Simulation summary

r²SCAN gives LaAgPb (P-62m) a density of 9.10 g/cm3, a decomposition energy (negative if stable) of 49 meV/atom, an energy of cohesion of 3.78 eV/atom and a density of states at the Fermi level of 0.10 per eV per atom.
r2SCAN+rVV10 gives PbGeS2 (P21, No. 4) a net magnetization of 0.00 Bohr magnetons per atom.
r²SCAN gives Ti5N4(001) surface (I4/mmm, No. 139) a r2SCAN-calculated energy of nondissociative adsorption of H2 of -0.11 eV.
r²SCAN gives Mg2Ga (I4/mcm, No. 140) a net magnetization of 0.00 Bohr magnetons per atom.
HSE predicts that Li3TaTe4 (P-43m, No. 215) has a calculated direct gap Eg^dir of 2.75 eV.
VASP (PBEsol) gives SnS, doped with 10^17.9 cm⁻³ Na, grown at 295 °C with anion share 1 and 10^−2.5 bar of hydrogen, annealed at 275 °C (remark: hydrogen from H2 or its compound with the anion, whichever gives it the lower chemical potential) a base-10 logarithm of the hole concentration per cm³ of 18.93 and a supersaturation of the dopant of -0.415 eV.
PET-MAD (on structures that it relaxed, not DFT) predicts that the (111) surface of NiZnSb (F-43m) has an energy barrier for dissociating gaseous NH3 on the surface from a machine learning force field (MLFF), with structures optimised by the same model of 0.40 eV and a NH3 dissociation barrier from the adsorbed state, with energies and relaxed structures from a machine-learned interatomic potential of 1.22 eV.
Our DFT code (r2SCAN) predicts that Mg-doped CuGaO2 (10^19.65 cm⁻³) grown at 600 °C with an anion share of 0.67 and a Cu share of 1 has a base-10 logarithm of the hole concentration per cm³ of 18.90, an acceptor depth of 0.452 eV and a supersaturation of the dopant of -0.633 eV.
r²SCAN gives ThRu6P4 (P-6m2, No. 187) a net magnetization of 0.00 Bohr magnetons per atom.
r²SCAN gives Cs2PtF6 (Fm-3m, No. 225) an atomic volume of 20.5 Å³ per atom.
r²SCAN predicts that Sc4HgSi4 (Pmmn) has a heat of formation of -0.74 eV/atom.
Our DFT code (PBEsol) predicts that Si: the Si(001) surface with 2 Sn and 1 H added, structure 1c7173 has an energy relative to the starting structure of -0.67 eV.
GGA-PBE predicts that LiMgHf2Ge2 (P-4m2, No. 115) has a density of 8.22 g/cm3, a decomposition energy (negative if stable) of 41 meV/atom, an energy of cohesion of 4.38 eV/atom and a density of states at the Fermi level of 0.35 per eV per atom.
r2SCAN+rVV10 predicts that ThSnI6 (P-31c, No. 163) has a density of 5.32 g/cm3, a decomposition energy (negative if stable) of 39 meV/atom and an energy of cohesion of 3.35 eV/atom.
RPBE predicts that NdIrGe2(001) surface (Immm, No. 71) has an adsorption energy of atomic carbon at the GGA-RPBE level of 2.43 eV, an adsorption energy of atomic oxygen at the GGA-RPBE level of -1.25 eV and a RPBE adsorption energy difference E_ads(C) − E_ads(O) of 3.67 eV.
r2SCAN+rVV10 predicts that ZrVP (Pnma, No. 62) has a density of 6.31 g/cm3, a decomposition energy (negative if stable) of -126 meV/atom, an energy of cohesion of 6.06 eV/atom and a density of states at the Fermi level of 0.44 per eV per atom.
r²SCAN gives 1H-CaAlSi (P-6m2, No. 187) a heat of formation of -0.44 eV/atom.
GGA-PBE predicts that BaAg2Si2(103) surface (I4/mmm, No. 139) has an electron work function of 3.48 eV.
r²SCAN gives r-BS a net magnetization of 0.00 Bohr magnetons per atom.
r²SCAN predicts that YPtAs (P63/mmc, No. 194) has a density of 9.84 g/cm3, a decomposition energy (negative if stable) of -28 meV/atom, an energy of cohesion of 5.60 eV/atom and a density of states at the Fermi level of 0.23 per eV per atom.
r2SCAN+rVV10 gives Si(NH2)N (Pca21) a net magnetization of 0.00 Bohr magnetons per atom.
r2SCAN+rVV10 predicts that La2IrGe2(001) surface (C2/m, No. 12) has an electron work function of 2.47 eV.
r²SCAN predicts that Y3Cu2Al7 (R-3m, No. 166) has a density of 4.41 g/cm3, a decomposition energy (negative if stable) of -8 meV/atom, an energy of cohesion of 4.31 eV/atom and a density of states at the Fermi level of 0.40 per eV per atom.
r²SCAN predicts that CeNiGe (I41md, No. 109) has an atomic volume of 19.9 Å³ per atom. Experimentally, CeNiGe (Pnma) has a volume of 18.83 Å³/atom (diffraction).
r2SCAN (on a learned potential's structures, which DFT didn't relax again where its forces were small, with any size correction from that potential's own relaxations) predicts that LiZn(CO3)(OH) (Pmn21, No. 31) has an activation energy for lithium vacancy hopping of 0.23 eV.
r2SCAN+rVV10 predicts that PdSn3 (Cmce, No. 64) has a density of 8.50 g/cm3, a decomposition energy (negative if stable) of 25 meV/atom, an energy of cohesion of 3.96 eV/atom and a density of states at the Fermi level of 0.37 per eV per atom.
VASP (PBEsol with hybrid band edges) predicts that MoS2:Nb (20% WS2, [Nb] = 10^17.5 cm⁻³, growth temperature 1025 °C, anion share 0.7) has a base-10 logarithm of the hole concentration per cm³ of 16.71, a log₁₀(solubility/cm⁻³) of 20.46 and a supersaturation of the dopant of -1.35 eV.
HSE gives yellow-phase CsSnI3 (Pnma) a calculated electronic band gap of 2.68 eV.
r²SCAN predicts that IrTe2 (P-1, No. 2) has a heat of formation of -0.31 eV/atom.
GGA-PBEsol gives the TiN/AlN/GaN heterostructure at a strain of +0% with a nine-monolayer AlN barrier and In in channel plane 4 (remark: planes in order from the GaN) a sheet carrier concentration of 19.9 10¹²/cm², an average ΦB of 1.80 eV, a lowest buckling distance among the nitride planes of 0.56 Å, a depth of the two-dimensional electron gas of 7.64 Å and an energy difference between subbands of 0.999 eV.
r2SCAN+rVV10 predicts that Zr3SnB (Pm-3m) has a net magnetization of 0.00 Bohr magnetons per atom.
r²SCAN gives Ce3Ni4Si4 (I4/mmm, No. 139) a heat of formation of -0.75 eV/atom.